Within MS-B86bl, cubic ReO3 (space group Pm-3m) (+1% uniaxial strain along [111]) is found to have a calculated bandgap energy of 0.00 eV. In experiments on unstrained ReO3 (Pm-3m), the band gap is 0 eV (a metal, no gap). Within hybrid DFT (HSE06), Rb2LiRhF6 (space group No. 225) is found to have a calculated min. direct gap of 4.442 eV. Within rev-vdW-DF2, Hf3TaSe6Te2 (space group No. 10) is found to have a density of states within about 0.4 eV of the Fermi energy of 0.309 states/eV per atom. Na2CaGeCl6 (space group No. 146) (at 2 GPa) was studied in DFT (r2SCAN), where its lattice constant a equals 6.789 angstrom, its cell parameter along the c axis equals 18.19 angstrom, its density equals 2.548 g/cm3, its mean distance to the closest neighbouring atom equals 2.655 angstrom, its smallest first-neighbour distance of germanium equals 2.632 angstrom and its d_max from Ge to its first coordination shell equals 2.674 angstrom. Within DFT (r2SCAN), MnCuAl (space group No. 129) is found to have an elastic stiffness coefficient c33 of 219.5 GPa, an elastic stiffness coefficient c44 of 149.8 GPa, a ν_VRH of 0.271, an aggregate compressional wave velocity V_P of 6.740 km/s, an aggregate shear-wave velocity V_S of 3.780 km/s and a Debye temperature Θ_D from the average sound velocity of 551.0 K. Within DFT (r2SCAN), tungsten diarsenide (space group No. 187) is found to have a wavenumber of the lowest-lying optical phonon at the Brillouin zone centre (negative if imaginary) of 185.1 cm⁻¹. Within r2SCAN+D3(BJ)-ATM, CsRb2MgBr5 (space group No. 71) is found to have a wavenumber of the lowest-lying optical phonon at the Brillouin zone centre (negative if imaginary) of 40.37 cm⁻¹, a mean clamped-ion dielectric constant of 2.686 and a static refractive index n(0) averaged over directions of 1.639. Within HSEsol, MnNi3Ga2 (space group No. 164) (-1.5% biaxial strain in the (0001) plane) is found to have a mean atomic volume of 11.7 Å³/atom. YTiS (space group P4/nmm) was studied in PBEsol+DMFT, where its maximum long-time d-shell magnetic moment in the paramagnetic phase equals 0.563 μ_B, its largest instantaneous d-shell moment m_inst equals 1.711 μ_B and its ratio of the quasiparticle effective mass to the band mass equals 1.637. Ta3Al5 (space group Fmm2) was studied in MACE-MPA-0 (machine-learned potential), where its mean atomic volume equals 16.6 Å³/atom. Within hybrid DFT (HSE06), Ti2NbPt (space group No. 225) (remark: without LO-TO splitting) is found to have a highest Γ-point phonon frequency of 237 cm⁻¹. Within MACE-MPA-0 (machine-learned potential), Cu7Co (space group Fm-3m) (remark: not the ground state) is found to have a wavenumber of the lowest-lying optical phonon at the Brillouin zone centre (negative if imaginary) of 109.1 cm⁻¹. HfTa (space group Fd-3m) (on the lattice of HfW) was studied in DFT (PBEsol) (remark: without LO-TO splitting), where its highest Γ-point phonon frequency equals 164 cm⁻¹. Within DFT (r2SCAN), PbSi3C3Sn (space group No. 6) (on the lattice of GeSi3C3Sn) (remark: without LO-TO splitting) is found to have a highest Γ-point phonon frequency of 871 cm⁻¹. Within DFT (r2SCAN), V4InGa (space group No. 12) is found to have a wavenumber of the lowest-lying optical phonon at the Brillouin zone centre (negative if imaginary) of 123.2 cm⁻¹. Within PET-OMAD-S (machine-learned potential), Ge3Sn6C (space group No. 160) (remark: without LO-TO splitting) is found to have a highest Γ-point phonon frequency of 514 cm⁻¹.